tetragonal GeSiO₄ (space group I4₁md); HSE06@PBE; calculated direct gap Eg,dir 4.488 eV
orthorhombic Mo₃WS₈ (space group Pmm2), biaxial ε∥ = +1.6%, (010) plane; rev-vdW-DF2 (remark: doubtful); me* 0.64 mₑ
orthorhombic VMoGeSi₃ (space group Amm2), 1.5 GPa; r2SCAN; density of states within about 0.2 eV of the Fermi energy 0.343 states/eV per atom
tetragonal NbMnN (space group I-4m2); MACE-MPA-0 (machine-learned potential); elastic constant C44 75.97 GPa; Poisson's ratio (Voigt–Reuss–Hill average) 0.231; vL (polycrystal) 5.575 km/s; aggregate shear-wave velocity VS 3.296 km/s; Debye temperature (elastic) 469.1 K
orthorhombic Ta₂O₅ (tantalum pentoxide) (space group Cmmm), uniaxial [100] strain of +3%; PBE; lowest zone-center optical phonon frequency (negative if imaginary) -72.69 cm^-1; average electronic part of the relative permittivity 5.496; mean long-wavelength refractive index 2.344 [lab value: unstrained Ta2O5 (phase not stated): electronic permittivity = 4.8, refractive index = 2.24 (single crystal, at 514.5 nm)]
spinel zirconium(IV) nitride; PBE; me* 0.26 mₑ
TaIrS4 (space group Pmn21), -0.8% biaxial strain in the (001) plane; HSE06@PBE (remark: doubtful: the step to a band edge, which was taken from another method's bands, may not hold here); calculated direct gap Eg,dir 1.062 eV
rhombohedral WSTe (space group R3m), 1 GPa; TASK; calculated band gap 0.70 eV
hexagonal TaC (tantalum carbide) (space group P6₃/mmc); SCAN; atomic volume 12.9 Å^3/atom [lab value: TaC (Fm-3m): volume = 11.04 Å³/atom (diffraction)]
CoAg2Cu5 (space group P3m1), -1.5% uniaxial strain along [1-100]; PBE; density of states within about 0.2 eV of the Fermi energy 0.489 states/eV per atom; spin polarisation near the Fermi level -36.29 %; largest atomic spin magnetic moment 1.726 Bohr magnetons; strain-induced change in total energy 1.319 meV atom⁻¹; uniaxial stress (tension positive) -1.994 GPa
tetragonal Pb₂HfTiO₆ (space group I4mm), biaxial ε∥ = -2%, (100) plane; RPBE; me* 0.47 mₑ
TaV2MoO6 (space group R3), +1% uniaxial strain along [0001]; PBE; atomic volume 10.6 Å^3/atom
hexagonal VSSe (space group P-6m2); LDA; net magnetization 0.16 μ_B/atom
monoclinic Al₄As₃Sb (space group Cm), (010)-plane biaxial strain: +1%, cell clamped out of plane; PBEsol; hole effective mass (harmonic mean over directions) 0.196 mₑ
GaSbSe₂Te, two-dimensional crystal, ε_biax = +4.5% in plane; PET-MAD-S 1.6 (machine-learned potential); strain-induced change in total energy 30.38 meV atom⁻¹; mean in-plane 2D stress (positive = tensile) 3.760 N/m
VBr₃ (vanadium(III) bromide), two-dimensional crystal, ε_biax = +1% in plane; HSE06; electron affinity (EA) 4.97 eV
trigonal ZrWN (space group P3m1); PBE; enthalpy of formation -0.63 eV atom⁻¹
zinc-blende SiGe (space group F-43m); GFN1-xTB (tight binding); atomic volume 23.1 Å^3/atom
tetragonal CrAu₄ (space group I4/m); PW91; net magnetization 0.77 μ_B/atom
HfWO5 (space group C2/m), Cm order with 86% unlike pairs; PBEsol (remark: doubtful); hole effective mass (harmonic mean over directions) 2.217 mₑ
InGaS₂, two-dimensional crystal; PBEsol; calculated direct gap Eg,dir 2.165 eV
orthorhombic YTaO₄ (yttrium tantalate) (space group Cmmm); PBE; lowest zone-center optical phonon frequency (negative if imaginary) -128.3 cm^-1; average electronic part of the relative permittivity 4.830; mean long-wavelength refractive index 2.198
trigonal NiBr₂ (nickel bromide) (space group P-3m1), 1T-type starting structure, octahedral coordination; r2SCAN; calculated band gap 1.61 eV [lab value: NiBr2 (R-3m): band gap = 3.5 eV (single crystal, 100 K, photoconductivity)]
Al3P2As (space group Imm2); PBE+D3 (remark: doubtful: it includes the strain energy of another functional's geometry); enthalpy of formation -0.59 eV atom⁻¹
rhombohedral InGaMgO₄ (space group R3m), biaxial ε∥ = +1.5%, (0001) plane; PBEsol; lowest zone-center optical phonon frequency (negative if imaginary) 99.26 cm^-1; average electronic part of the relative permittivity 4.072; mean long-wavelength refractive index 2.018; linear birefringence (e-ray index minus o-ray index) -0.064
orthorhombic MgW (space group Cmmm); r2SCAN; density of states within about 0.2 eV of the Fermi energy 0.497 states/eV per atom
cubic LiAuCuIn (space group F-43m); PBEsol; ρ 10.46 g/cc; mean nearest-neighbor separation 2.701 Å; cell parameter a 6.238 Å; mean distance d_avg of the 8 nearest atoms from the In site 2.701 Å
rhombohedral ScAl₃O₆ (space group R3); PBEsol; ρ 3.986 g/cc; mean nearest-neighbor separation 1.888 Å; cell parameter a 4.920 Å; lattice parameter c 13.23 Å; mean distance d_avg of the 6 nearest atoms from the Sc site 2.103 Å
rhombohedral Sc₂YAlO₆ (space group R3); PBEsol; me* 1.64 mₑ
Ba2GaTaO6 (space group P4/mmm); r2SCAN; lowest zone-center optical phonon frequency (negative if imaginary) 87.07 cm^-1
FeGaO₂I₂, two-dimensional crystal; PBE+U (remark: doubtful); ionization potential (IP) 5.22 eV
tetragonal HfScN₂ (space group P4/nmm); PET-MAD-S 1.6 (machine-learned potential); enthalpy of formation -2.12 eV atom⁻¹